Calculated properties

cubic InCuAuHf [F4̄3m, No. 216], (110) slab, 9.2 Å thin film by DFT (PBEsol) -> near-Fermi-level density of states (DOS, window half-width ≈ 0.2 eV) 0.472 states/eV per atom
orthorhombic ordered WSi₁.₅Ge₀.₅ [Amm2, No. 38], (010) slab, 4.6 Å thin film by DFT (r2SCAN) -> average nearest-neighbor distance 2.536 Å, film thickness (nucleus to nucleus) 3.078 Å, separation of the closest pair of atoms 2.482 Å
tetragonal GaZn₂CaSi [I4̄m2, No. 119], (100) slab, 8.0 Å thin film by DFT (PBEsol) -> vacuum work function 4.0 eV
gamma-titanium aluminide, substitutional gallium impurity at the aluminum site (GaAl), 1 of 16 replaced by DFT (r2SCAN) -> substitution energy E_sub -0.2 eV
rhombohedral AlCr₃Mn₂Se₈ [R3̄m, No. 166], substitutional sulfur impurity at the selenium site (SSe) (next to 3 Cr and 1 Mn), 1 of 16 replaced by r2SCAN+rVV10 -> calculated widest DOS gap near the Fermi level EF 0.667 eV, calculated HOMO-LUMO gap 0.667 eV
monoclinic SnPbSSe [Cm, No. 8], substitutional tellurium impurity at the selenium site (TeSe) (next to 2 Pb and 3 Sn), 1 of 6 replaced by DD-PBE0+SOC -> calculated widest DOS gap near the Fermi level EF 0.828 eV, calculated HOMO-LUMO gap 0.828 eV
rhombohedral HfLi₂TeO₆ [R3, No. 146], substitutional nitrogen impurity at the oxygen site (NO) (4-fold site), 1 of 24 replaced by hybrid DFT (HSE06) -> calculated widest DOS gap near the Fermi level EF 2.853 eV, calculated HOMO-LUMO gap 2.853 eV, total spin magnetic moment of the cell 1 μB, highest spin moment of any atom 0.709 μB; vs experiment: undoped HfLi2TeO6 (R3): band gap 3.98 eV (powder)
trigonal TaTiGe [P31m, No. 157], substitutional niobium impurity at the titanium site (NbTi), 1 of 9 replaced by hybrid DFT (HSE06) -> substitution energy E_sub 0.8 eV
monoclinic Nb₆Si₅ [C2/c, No. 15] by DFT (r2SCAN) -> lattice constant a 9.477 Å, b-axis lattice constant 16.79 Å, lattice parameter c 5.192 Å
rhombohedral ordered Mg₀.₂₅Cd₀.₅Hg₀.₂₅Te [R3m, No. 160] by DFT (r2SCAN) -> harmonic mean of the directional hole effective masses 0.172 m0
tetragonal Ga₅RuHf [P4/mmm, No. 123], substitutional scandium impurity at the hafnium site (ScHf), 1 of 4 replaced by DFT (PBEsol) -> substitution energy E_sub -0.7 eV
tetragonal ordered Zr₀.₈Ti₀.₂C [I4/mmm, No. 139], (110) slab, 4.6 Å thin film by HISS -> calculated electronic band gap 0.0 eV